compound & symmetry & case & method & V/N [Å3/atom] & measured \\
\hline
AuGe & P6$_{3}$/mmc & no spin & r²SCAN+rVV10 & 19 & - \\
GdIn$_{3}$ & Pm-3m & - & r²SCAN & 25 & - \\
CuAu-ordered AgInSe2 & P-4m2 & - & HSE & 28 & AgInSe2 (I-42d): volume = 27.27 Å³/atom (diffraction) \\
KCu$_{4}$Se$_{3}$ & P4/mmm & - & r²SCAN & 19 & - \\
Ca$_{2}$ZnAsN & P2$_{1}$/m & - & HSE06+D3 & 19 & - \\
LaBi$_{2}$O$_{4}$Cl & P4/mmm & - & HSE & 18 & - \\
La$_{5}$CuBi$_{3}$ & P6$_{3}$/mcm & - & r²SCAN & 32 & - \\
Zr$_{4}$BN & I-4m2 & - & r²SCAN & 18 & - \\
HfV$_{2}$O$_{6}$ & C2/m & - & r²SCAN+U & 14 & - \\
Co$_{3}$Sn$_{2}$ & Pnma & - & r²SCAN & 15 & - \\
Mg$_{2}$PdAg & P4/mmm & - & r²SCAN & 17 & - \\
CaMg2UN4 & I4/mmm & - & r²SCAN & 13 & - \\
MnGa$_{2}$ & P4/mmm & - & r²SCAN & 16 & - \\
titanium oxide sulfate & Pnma & - & r²SCAN+rVV10 & 14 & volume = 12.95 Å³/atom (298 K, diffraction) \\
layered perovskite Sr2RuO4 & I4/mmm & - & revTPSS & 14 & volume = 13.60 Å³/atom (diffraction) \\
CeCdTl & P63/mmc & - & r²SCAN & 27 & - \\